According to DFT-PBE, CrMo2Ta3N6 in C2/m ((001) in-plane biaxial strain of -2.25%, no out-of-plane cell relaxation) has a D(E) averaged from about 0.4 eV below to about 0.4 eV above E_F of 0.362 states/eV per atom, an E_strained − E_unstrained of 26.41 meV atom⁻¹ and an average in-plane normal stress (+ tensile, − compressive) of -18.79 GPa.
At the PET-MAD-S 1.6 (machine-learned potential) level, δ-WN in P-6m2 (+3% biaxial strain in the (0001) plane) shows an atomic volume of 11 A^3/atom. Experiment gives unstrained WN (P-6m2) a volume of 10.23 Å³/atom (diffraction).
At the PET-OMAD-S+D3(BJ) (machine-learned potential) level, Cs2Pb2Cl3I3 in Pmmm shows a frequency of the lowest Γ-point optical mode (negative values denote imaginary frequencies) of -40.59 cm-1.
At the DFT (LDA) level, cubic SrRuO3 in Pm-3m (remark: doubtful: it includes the strain energy of another functional's geometry) shows a relative energy E_rel (reference: I4/mcm structure) of 22.15 meV atom⁻¹.
According to DFT-PBE, rocksalt barium sulfide has an atomic volume of 33 A^3/atom. In experiments on it, the volume is 32.58 Å³/atom (diffraction).
At the DFT-PBE level, lithium bismuthide (Li3Bi) in P63/mmc shows an atomic volume of 21 A^3/atom.
According to DFT-PBE, Pd3Ni3GeSi2 in P-6 (-3% biaxial strain in the (0001) plane, other dimensions held) has a D(E) averaged from about 0.2 eV below to about 0.2 eV above E_F of 0.238 states/eV per atom.
At the DFT-PBE level, Sr2TiSnO6 in I4/m shows an atomic volume of 13 A^3/atom.
According to DFT-PBE, SnIn3Ag3Sb in Pm has a D(E) averaged from about 0.2 eV below to about 0.2 eV above E_F of 0.367 states/eV per atom.
At the DFT-PBE level, hafnium diselenide (HfSe2) in P21/c (biaxially strained by -2% in the (100) plane) shows a d_max from Hf to its first coordination shell of 2.789 Å and a lattice strain perpendicular to the (100) planes of 1.339 %.
According to revPBE, Zn3Mn2VTi2 in Amm2 (biaxially strained by +2% in the (001) plane) (remark: doubtful) has a magnetic moment of 0.5 μB per atom.
At the DFT (LDA) level, WVN2Se2 in P4/mmm (remark: doubtful: the average over energy may be far from the value at the Fermi level itself, and can even change the other way) shows a D(E) averaged from about 0.2 eV below to about 0.2 eV above E_F of 0.779 states/eV per atom and a spin polarisation near the Fermi level of 2.87 %.
According to PET-OMat-S (machine-learned potential), NiW in P4/mmm (biaxially strained by -1.2% in the (001) plane) has an E_strained − E_unstrained of 3.909 meV atom⁻¹ and an average in-plane normal stress (+ tensile, − compressive) of -3.429 GPa.
According to non-SCC DFTB (tight binding), beta-quartz silica (+1% uniaxial strain parallel to [0001]) (remark: without LO-TO splitting) has a maximum zone-center phonon frequency (no LO-TO splitting) of 1210 cm-1. As measured, unstrained SiO2 (P42/mnm) has a highest zone-centre phonon of 966.2 cm⁻¹ (Raman).
According to DFT-PBEsol, beta-nickel diarsenide (biaxially strained by +1.6% in the (001) plane) has an atomic volume of 16 A^3/atom. As measured, unstrained NiAs2 (Pnnm) has a volume of 16.29 Å³/atom (diffraction).
According to DFT-PBEsol, zinc telluride (ZnTe) in P6422 has a Debye temperature Θ_D from the average sound velocity of 242.9 K. As measured, ZnTe (F-43m) has a Debye temperature of 230 K (calorimetric, low-temperature heat capacity).